DFT results

We ran DFT-PBEsol on TlHg2CsTe4 (No. 23) and found that its median optical transition energy is 2.905 eV. When Ti substituting for Sc (site 1 of 3) in Sc3In3AlN7 (R3m) (1 in 9) is calculated with optB88-vdW, the calculated largest energy gap near the Fermi level is 0.878 eV and the calculated HOMO-LUMO energy gap ΔEHL is 0.000 eV. We ran DFT-PBEsol on the Ru2MoTi3 (101) surface (No. 123) (t_film = 11.6 Å) and found that its average DOS within approximately ±0.2 eV of the Fermi level is 0.672 states/eV per atom. When the Al5P2As3 (100) surface (No. 5) (t_film = 13.3 Å) is calculated with DFT (LDA) (remark: doubtful: it includes the strain energy of another functional's geometry), the γ_surf is 1.6 J/m^2. We ran hybrid DFT (HSE06) on a neutral Ge interstitial in SrRu2GeP (I4mm) (25-atom cell) and found that its average DOS within approximately ±0.4 eV of the Fermi level is 0.246 states/eV per atom. We ran hybrid DFT (HSE06) on Ir substituting for Al in Al (I4/mmm) (3.12% Ir) and found that its average DOS within approximately ±0.4 eV of the Fermi level is 0.342 states/eV per atom. We ran PET-OMat-S (machine-learned potential) on neutral antisite Ru on the Ag sublattice in AlAgRuTi (No. 119) (36-atom host supercell, chemical potentials taken from the elemental phases) and found that its energy of formation is -1.4 eV. We ran HISS on a Ni atom occupying a Ga lattice site in Ga2Se2Te (No. 109) (sublattice concentration 1/16) (remark: doubtful) and found that its calculated largest energy gap near the Fermi level is 1.741 eV. When a neutral vacancy on the B sublattice in Pt6CaB2 (No. 162) (27-atom host supercell, chemical potentials taken from the elemental phases) is calculated with rMS-RPBEl (remark: doubtful: it includes the strain energy of another functional's geometry), the energy of formation is 2.1 eV. When a thin film exposing the (11-20) face of AuLaGe (slab thickness of about 9 Å, indexed in the ordered cell, Au atoms nearest the surface replaced with Ag) is calculated with HISS, the calculated Eg is 0.0 eV. We ran rev-vdW-DF2 on montroydite (HgO) (Pnma) and found that its calculated Eg is 1.0 eV. Experiment gives HgO (Pnma) a band gap of 2.19 eV (powder, photoconductivity). When SnHfSe4 (No. 2) is calculated with vdW-DF-C09, the volume per atom is 25 Å^3/atom. When K substituting for Ba in BaSr (P63/mmc) (1 in 18) is calculated with PET-MAD-S 1.6 (machine-learned potential), the substitution energy is 0.3 eV. We ran SCAN+rVV10 on SnInAu (No. 216) and found that its average DOS within approximately ±0.2 eV of the Fermi level is 0.291 states/eV per atom and its average vF is 11.36 10⁵ m/s. We ran PBEsol+DMFT on the Au2PdTi (100) surface (No. 59) (t_film = 7.0 Å) and found that its largest long-lived d-shell local moment in the paramagnetic state is 0.466 Bohr magnetons, its max. d-shell μ_inst is 1.693 Bohr magnetons and its m*/m_band is 1.322. We ran SCAN+rVV10 on the (101) surface of Ir4Cu (I4/m) (9.6 Å film) and found that its electron work function is 5.0 eV. When a Se atom occupying a Sb lattice site (site 6 of 8) in GaIn3Sb4 (No. 8) (sublattice concentration 1/24) is calculated with DFT (r2SCAN), the lattice parameter along the a axis is 7.912 Å, the lattice constant b is 4.564 Å, the lattice constant c is 29.88 Å, the doped-site bond distance d_avg, averaged over the 4 nearest neighbours is 2.740 Å and the change in cell volume per atom is -0.258 %. When a neutral vacancy on the As sublattice (4-fold site) in BiAg4Ba2As3 (No. 115) (30-atom host supercell, chemical potentials taken from the elemental phases) is calculated with PET-OMat-S (machine-learned potential), the energy of formation is 0.4 eV. When Ti2Ga2O7 (No. 14) is calculated with MACE-MPA-0 (machine-learned potential), the formation energy from the elements is -2.6 eV atom⁻¹. When a neutral vacancy on the Pd sublattice in AlPdCaSi2 (No. 119) (supercell of 45 atoms) is calculated with SCAN+rVV10, the average DOS within approximately ±0.4 eV of the Fermi level is 0.208 states/eV per atom. We ran r²SCAN+rVV10 on the Al6CoGe2 (10-10) surface (No. 189) (t_film = 5.7 Å) (remark: doubtful: it includes the strain energy of another functional's geometry) and found that its γ_surf is 1.0 J/m^2. We ran DFT (r2SCAN) on Rh3V2 (No. 71) and found that its lattice parameter along the a axis is 2.729 Å, its lattice constant b is 3.556 Å, its lattice constant c is 13.95 Å, its D_calc is 10.07 g/cm³, its nearest-neighbor distance averaged over all atoms is 2.579 Å and its minimum atomic pair distance r_min is 2.553 Å. We ran vdW-DF3-opt1 on NiPt4Sr2Ge3 (No. 115) and found that its average DOS within approximately ±0.4 eV of the Fermi level is 0.705 states/eV per atom. When the Cd2MgSTe2 (010) surface (No. 44) (t_film = 6.6 Å) is calculated with DFT (r2SCAN), the ionisation energy is 5.8 eV.